Computed values

Q: What does r²SCAN give for SnGa2Ta5 (space group I4/mcm, no. 140)?
A: The formation energy is -0.24 eV atom⁻¹.

Q: What does r2SCAN+U give for AuU(PO4)2 (space group C2/m)?
A: The formation energy is -2.44 eV atom⁻¹.

Task: estimate the r²SCAN result for Cs2YbF5 (space group C2/m).
Answer: formation energy -3.57 eV atom⁻¹

Q: What does r2SCAN+rVV10 give for Ba6AsSe2Cl3 (space group C2/m, no. 12)?
A: The formation energy is -2.24 eV atom⁻¹.

Task: estimate the r²SCAN result for SrAu11Ge (space group C2/m).
Answer: formation energy -0.19 eV atom⁻¹

Task: estimate the r²SCAN result for PtRh2Sc4 (space group R-3m, no. 166).
Answer: formation energy -0.98 eV atom⁻¹

Task: estimate the r2SCAN+rVV10 result for BiAg4Ba2As3 (space group P-4m2, no. 115).
Answer: formation energy -0.55 eV atom⁻¹

Task: estimate the r²SCAN result for Cr2LiS4 (space group Fd-3m, no. 227).
Answer: formation energy -1.06 eV atom⁻¹

Q: What does r²SCAN give for Np3NaCs4O12 (space group Immm, no. 71)?
A: The formation energy is -2.67 eV atom⁻¹.

Q: What does r²SCAN give for RuSc (space group Imma, no. 74)?
A: The formation energy is -0.46 eV atom⁻¹.
In the lab, RuSc (Pm-3m) shows a formation enthalpy of -89 kJ/mol (give or take 0.023, by direct synthesis calorimetry).

Task: estimate the r²SCAN result for ZnPd3Ca2Ge4 (space group P-4m2, no. 115).
Answer: formation energy -0.62 eV atom⁻¹

Q: What does r²SCAN give for RbSr2SbO5 (space group Immm)?
A: The formation energy is -2.40 eV atom⁻¹.

Task: estimate the r²SCAN result for TaCoTlS3 (space group P2_1/m, no. 11).
Answer: formation energy -0.84 eV atom⁻¹

Task: estimate the r²SCAN result for SnY4GeN (space group Cmcm, no. 63).
Answer: formation energy -1.14 eV atom⁻¹

Q: What does r2SCAN+U give for Fe3Ba4O10 (space group Cmce, no. 64)?
A: The formation energy is -2.29 eV atom⁻¹.

Q: What does r2SCAN+rVV10 give for NaHAt (space group P-1, no. 2)?
A: The formation energy is -0.79 eV atom⁻¹.

Task: estimate the r²SCAN result for Pt2YSi2 (space group P4/nmm, no. 129).
Answer: formation energy -1.17 eV atom⁻¹

Task: estimate the r²SCAN result for CsCeO(AsO4) (space group C2/c).
Answer: formation energy -2.39 eV atom⁻¹

Task: estimate the r²SCAN result for InPd2La (space group Pmma, no. 51).
Answer: formation energy -0.83 eV atom⁻¹

Q: What does r2SCAN+rVV10 give for MgLiFrSe2 (space group I-4m2, no. 119)?
A: The formation energy is -1.51 eV atom⁻¹.

Q: What does r2SCAN+U+rVV10 give for TiTl2NaI6 (space group P1, no. 1)?
A: The formation energy is -0.92 eV atom⁻¹.

Q: What does r²SCAN give for Fe5Ni4 (space group I4/mmm)?
A: The formation energy is -0.05 eV atom⁻¹.

Task: estimate the r²SCAN result for Sn4Pd3Ca2 (space group Cmce, no. 64).
Answer: formation energy -0.66 eV atom⁻¹

Task: estimate the r²SCAN result for ThPt3Si (space group I4mm).
Answer: formation energy -1.19 eV atom⁻¹